Simulation summary

crystal  space group  system  functional  remark  result  experimental value
SrCa3Cl8  #221  -  PET-OMat-S (machine-learned potential)  -  elastic Debye temperature 240.5 K  -
SrAl2O4  Pnma  at 10 GPa  GGA-PBEsol  -  static dielectric constant 10.9  -
ZnB2O4  #66  -  r²SCAN  -  electron effective mass 0.55 m_e  -
Ga2AlP2As  #8  -  GGA-PBEsol  -  hole mass (harmonic mean over directions) 0.217 m_e; shear modulus (Hill average) 47.33 GPa; Young's modulus (Hill average) 118.7 GPa; Poisson's ratio (Hill average) 0.254; Vickers hardness (empirical estimate) 7.147 GPa  -
chalcopyrite MgSnP2  -  +1.2% uniaxial deformation along [110]  r²SCAN  -  energy relative to the unstrained cell 0.833 meV/atom; uniaxial stress, positive in tension 0.885 GPa  -
BiSbSeTe2  P2/m  -  BEEF-vdW  -  computed smallest direct gap 0.315 eV  -
PdNi2InSb  #156  P = 5 GPa  GGA-PBEsol  -  volume 15.6 Å³/atom  -
CoInSi  P21/m  -  r²SCAN  -  shortest distance from Si to its first shell of neighbours 2.275 Å; longest distance from Si to its first shell of neighbours 2.536 Å  -
Ba2Mg3Al  #166  -  HSEsol  -  volume 30.8 Å³/atom  Ba2Mg3Al (P63/mmc): volume 29.41 Å³/atom (293 K, diffraction)
Sr2Cr3As2O2  #119  ε_biax = -1% in the (001) plane  PBEsol+DMFT  -  computed band gap 0.00 eV  -
ZrNbCN  #123  -  PET-OMAD-S (machine-learned potential)  -  shear modulus (Hill average) 147.7 GPa; Young's modulus (Hill average) 372.1 GPa; elastic constant C11 472.5 GPa; elastic constant C12 218.4 GPa; elastic constant C13 108.4 GPa; elastic constant C33 513.9 GPa  -
Sc2Co2RuIr  #12  -  r²SCAN  -  magnetic moment 0.63 μB/atom  -
Y6InBiO2  Fm-3m  -0.5% uniaxial strain along [110]  r²SCAN  -  volume 21.9 Å³/atom  -
Sr6Te5Se  #12  -  HSE  doubtful  electron effective mass 0.35 m_e  -
Na2TaNbO6  #44  -  MACE-MPA-0 (machine-learned potential)  -  volume 12.9 Å³/atom  -
Ag2GeTe2S  #36  -  HSE  -  computed band gap 0.71 eV  -
ScCuSSe  #12  -  SevenNet-l3i5+D3(BJ) (machine-learned potential)  -  formation energy -1.25 eV/atom  -
In2GaP2Sb  #1  -  HSE  -  computed band gap 0.65 eV  -
CdZnSeTe  #24  P = 8 GPa  Stillinger-Weber (force field)  -  volume 25.1 Å³/atom  -
TaCr2  Fd-3m  -1% uniaxial strain along [111]  HSE  -  density of states within about 0.2 eV of the Fermi level 0.527 states/eV per atom; energy relative to the unstrained cell 1.080 meV/atom; uniaxial stress, positive in tension -2.677 GPa  -
Al2In2PAsSb2  #42  -  GGA-PBEsol  -  shear modulus (Hill average) 28.43 GPa; Young's modulus (Hill average) 73.17 GPa; highest zone-centre vibration of the computed cell 362.9 cm⁻¹; energy of mixing from In4PAsSb2 and Al4PAsSb2 in the I-42m structure 8.623 meV/atom; Poisson's ratio (Hill average) 0.287; Vickers hardness (empirical estimate) 4.293 GPa  -
Ce2N2S  #164  -  GGA-PBEsol  without LO-TO splitting  highest zone-center phonon 472 cm-1  -
TaVPd10  #12  -  r²SCAN  -  magnetic moment 0.15 μB/atom  -
KAgTe  #194  -  SevenNet-0 (machine-learned potential)  without LO-TO splitting  highest zone-center phonon 126 cm-1  -
Cu2ZnSiSe4  #121  -  OFR2  doubtful: it includes the strain energy of another functional's geometry  formation energy -0.42 eV/atom  -
InAl2BSb4  Amm2  -  GGA-PBEsol  -  formation energy 0.18 eV/atom  -
CuAu-ordered CuInS2  P-4m2  +3% biaxial strain in the (110) plane  SevenNet-l3i5+D3(BJ) (machine-learned potential)  -  lowest optical phonon at the zone centre (negative if imaginary) 60.54 cm⁻¹  -
ScCo4Au  #216  -  HSE  -  spin polarisation near the Fermi level -41.78 %; largest spin moment on one atom 1.972 μB  -
VPdSb  #216  P = 2.5 GPa  GGA-PBEsol  -  computed band gap 0.00 eV  -
Cs2NaAuO  P4/mmm  -  vdW-DF3-opt2  -  volume 31.3 Å³/atom  -
LuRhH6  R-3m  -  HSE  -  computed band gap 1.72 eV  -
antifluorite Mg2Si  -  +2.4% uniaxial deformation along [001]  WC  -  lowest optical phonon at the zone centre (negative if imaginary) 238.0 cm⁻¹  -